Computed values

| crystal | symmetry | theory | bulk modulus B [GPa] | measured |
|---|---|---|---|---|
| CsLiPbO$_{3}$ | P2$_{1}$/m | r2SCAN+rVV10 | 55 | - |
| Cs$_{2}$RbScBr$_{6}$ | Fm$\bar{3}$m | r2SCAN+rVV10 | 18 | - |
| TbRuGe | Pnma | DFT-PBE | 122 | - |
| ZrTi2 | P6/mmm | DFT-r2SCAN | 103 | - |
| perovskite yttrium chromite | - | r2SCAN+U | 207 | bulk modulus = 208.4 GPa |
| Zr4Sb2H | I4/mmm | DFT-r2SCAN | 118 | - |
| ThP2 | Pnma | DFT-r2SCAN | 103 | - |
| RbVO2F | Pmm2 | r2SCAN+rVV10 | 65 | - |
| Ni$_{2}$NbGe | Fm$\bar{3}$m | DFT-r2SCAN | 206 | - |
| CaIr$_{3}$B$_{2}$ | P6/mmm | DFT-r2SCAN | 245 | - |
| CsHgInF$_{6}$ | Pmmm | r2SCAN+rVV10 | 33 | - |
| Tl$_{4}$InTe$_{3}$ | I4/mcm | r2SCAN+rVV10 | 32 | - |
| MnVO$_{2}$F$_{4}$ | P1 | r2SCAN+U | 32 | - |
| LuMgTl | P$\bar{6}$2m | DFT-r2SCAN | 63 | - |
| chromium tetraphosphide | C2/c | DFT-PBE | 125 | bulk modulus = 132.3 GPa (powder, X-ray diffraction in a diamond anvil cell) |
| Cu$_{3}$ScS$_{3}$ | R$\bar{3}$ | DFT-r2SCAN | 89 | - |
| VFeP | Pnma | DFT-PBE | 246 | - |
| MoAlB MAB phase | - | DFT-PBE | 211 | bulk modulus = 232.9 GPa (layered orthorhombic MoAlB, ceramic, 300 K, resonant ultrasound spectroscopy) |
| Mg3Nb6O11 | P-3m1 | DFT-r2SCAN | 197 | - |
| Sc$_{2}$Ir$_{5}$Pt | P4/mmm | DFT-r2SCAN | 257 | - |
| Mg$_{6}$Bi$_{2}$PN | Fm$\bar{3}$m | r2SCAN+rVV10 | 67 | - |
| Cs$_{2}$TlBiCl$_{6}$ | Fm$\bar{3}$m | r2SCAN+rVV10 | 21 | - |
| CaSc$_{2}$ZnN | P4/mmm | DFT-r2SCAN | 86 | - |
| Re$_{2}$P | Pnma | DFT-PBE | 299 | bulk modulus = 304 GPa (powder) |